Simulation summary

compound & space group & case & functional & remark & result & experiment \\
\hline
monoclinic Ga$_{3}$CuIn$_{2}$O$_{6}$ & C2/m, No. 12 & -1.5% equibiaxial strain in (001) & HSE06 & - & cell volume per atom 11.9 Å^3/atom & - \\
tetragonal GaCo$_{2}$Y$_{3}$ & P4/mmm, No. 123 & -2.25% equibiaxial strain in (001) & HSE03 & without LO-TO splitting & maximum zone-center phonon frequency (no LO-TO splitting) 187 1/cm & - \\
orthorhombic Au$_{2}$MoTa & Cmmm, No. 65 & - & r2SCAN & - & computed band-gap energy 0.00 eV & - \\
tetragonal Al$_{2}$Cu$_{3}$Mo & P4/mmm, No. 123 & - & HSE06 & - & E$_{form}$ -0.03 eV atom⁻¹ & - \\
orthorhombic La$_{2}$AsSe & Pmmn, No. 59 & - & OFR2 & doubtful: it includes the strain energy of another functional's geometry & E$_{form}$ -2.00 eV atom⁻¹ & - \\
tetragonal Ga$_{2}$Cr$_{5}$Ti & P$\bar{4}$m2, No. 115 & - & MACE-MPA-0 (machine-learned potential) & - & bulk modulus B$_{0}$ 175 GPa & - \\
monoclinic Sb$_{4}$O$_{2}$S$_{2}$TeSe & Cm, No. 8 & - & r2SCAN+D3(BJ)-ATM & doubtful & directionally averaged hole effective mass (harmonic mean) 0.524 mₑ & - \\
S & P3221 & +0.75% uniaxial strain along [0001] & DSH & - & computed band-gap energy 4.06 eV & unstrained S (Fddd): band gap 2.5 eV \\
rhombohedral AuSiAs & R3m, No. 160 & +3% uniaxial deformation along [11$\bar{2}$0], cell otherwise fixed & PET-OMAD-S (machine-learned potential) & - & E$_{strained}$ − E$_{unstrained}$ 5.334 meV per atom; tension-positive uniaxial stress 2.454 GPa & - \\
body-centered cubic molybdenum & - & +1.6% equibiaxial strain in (110) & r2SCAN & - & intrinsic resistivity at 300 K 5.9 μΩ cm & unstrained Mo (Im-3m): resistivity 5 μΩ cm (bulk) \\
tetragonal PtLaGe$_{2}$Si & I4mm, No. 107 & - & HSE06 & - & bulk modulus B$_{0}$ 115 GPa & - \\
Cs2NaAuO & P4/mmm & - & SCAN0 & - & computed direct gap E$_{g}$,dir 2.596 eV & - \\
tetragonal TcKRb$_{2}$O$_{4}$ & I$\bar{4}$, No. 82 & - & r2SCAN+D3(BJ) & - & static relative permittivity 7.9 & - \\
triclinic BiLi$_{2}$RbBr$_{3}$Cl$_{3}$ & P1, No. 1 & -0.5% equibiaxial strain in (100) & PET-MAD-S 1.6 (machine-learned potential) & - & cell volume per atom 32.0 Å^3/atom & - \\
rock-salt yttrium nitride & - & [001] axis strained uniaxially by +3% & optB88-vdW & - & cell volume per atom 14.9 Å^3/atom & unstrained YN (Fm-3m): volume 14.65 Å³/atom (diffraction) \\
trigonal Y$_{2}$Cs$_{2}$S$_{3}$Te & P3m1, No. 156 & -1.5% equibiaxial strain in (0001) & HSE06 & - & computed band-gap energy 1.50 eV & - \\
monoclinic Bi$_{2}$EuNa$_{3}$S$_{6}$ & C2/m, No. 12 & - & r2SCAN & - & bulk modulus B$_{0}$ 44 GPa & - \\
FrBe2BO3F2 & R32 & +1% biaxial strain in the (0001) plane & DD-r2SCANH & - & computed direct gap E$_{g}$,dir 10.03 eV & - \\
monoclinic ScLaLi$_{2}$Te$_{4}$ & P2/m, No. 10 & - & mTASK & doubtful & electron band mass 0.57 mₑ & - \\
monoclinic InRhBr$_{6}$ & C2, No. 5 & - & N12 & - & computed band-gap energy 1.60 eV & - \\
CdZn6O7 & R3m & - & HSE06 & - & computed direct gap E$_{g}$,dir 1.642 eV & - \\
tetragonal Pt$_{4}$Ru & I4/m, No. 87 & - & SevenNet-l3i5 (machine-learned potential) & - & bulk modulus B$_{0}$ 260 GPa & - \\
Sc4La & I4/m & - & PBEsol & - & bulk modulus B$_{0}$ 48 GPa & - \\
Co2Fe & C2/c & -1.2% uniaxial strain along [010] & PBEsol+DMFT & - & largest screened d-shell local moment in the paramagnetic phase 1.271 μB; largest instantaneous d-shell magnetic moment 2.183 μB; effective mass enhancement 2.174 & - \\
rhombohedral HgCaO$_{2}$ & R$\bar{3}$m, No. 166 & - & PET-OMAD-S (machine-learned potential) & - & C$_{44}$ 14.36 GPa; Voigt-Reuss-Hill Poisson ratio ν$_{VRH}$ 0.334 & - \\
Ga3AlN2Sb2 & R3m & - & r2SCAN+rVV10 & - & cell volume per atom 18.9 Å^3/atom & - \\
rhombohedral PtHfS$_{2}$ & R$\bar{3}$m, No. 166 & - & PBEsol & - & computed band-gap energy 0.00 eV & - \\
rhombohedral lutetium(III) selenide (Lu$_{2}$Se$_{3}$) & R$\bar{3}$c, No. 167 & - & r2SCAN+SOC & - & computed band-gap energy 2.24 eV & - \\
Mg3Zn2Te5 & I-4m2 & - & EV93 & - & relative permittivity ε$_{r}$ (electronic contribution, averaged over directions) 6.073; direction-averaged n(0) 2.464; extraordinary minus ordinary refractive index -0.041 & - \\
rhombohedral AuK$_{3}$S$_{2}$ & R$\bar{3}$c, No. 167 & - & r2SCAN+D3(BJ)-ATM & doubtful: it includes the strain energy of another functional's geometry & E$_{form}$ -1.18 eV atom⁻¹ & - \\
Rb3AuSeS & R3c & - & PBEsol & - & computed band-gap energy 2.11 eV & - \\
rhombohedral In$_{7}$PAs$_{6}$ & R3m, No. 160 & - & HSE06 & - & electron band mass 0.03 mₑ & - \\